Simulation summary

Task: estimate the r2SCAN+D3(BJ)-ATM result for tetragonal beryllium sulfide (P42/mnm).
Answer: volume per atom 15 A^3/atom

Q: What does PET-OMat-S (machine-learned potential) give for hexagonal ordered NiGa0.5Al0.5 (P63/mmc)?
A: The volume per atom is 13 A^3/atom.

As measured, unstrained Pd (Fm-3m) has a volume of 14.75 Å³/atom (diffraction).
Q: What does HSE06 hybrid DFT give for face-centered cubic palladium (+0.8% uniaxial strain along [111])?
A: The volume per atom is 15 A^3/atom.

In experiments on TlF (P4/nmm) at ambient pressure, the volume is 21.91 Å³/atom (diffraction).
Task: estimate the rVV10 result for TlF (P4/nmm) (at 1 GPa).
Answer: volume per atom 21 A^3/atom

Q: What does rMS-RPBEl give for cubic Al8Au3Pt (Pm-3m)?
A: The volume per atom is 18 A^3/atom.

Q: What does r2SCAN meta-GGA give for tetragonal InSc2YN4 (P4/mmm) (+1% biaxial strain in the (001) plane)?
A: The volume per atom is 13 A^3/atom.

Q: What does DFT (PBEsol) give for TiRuCoGa (F-43m)?
A: The volume per atom is 13 A^3/atom.

Q: What does HSE06 hybrid DFT give for orthorhombic Ir5Ta3 (Amm2) (at 12 GPa)?
A: The volume per atom is 15 A^3/atom.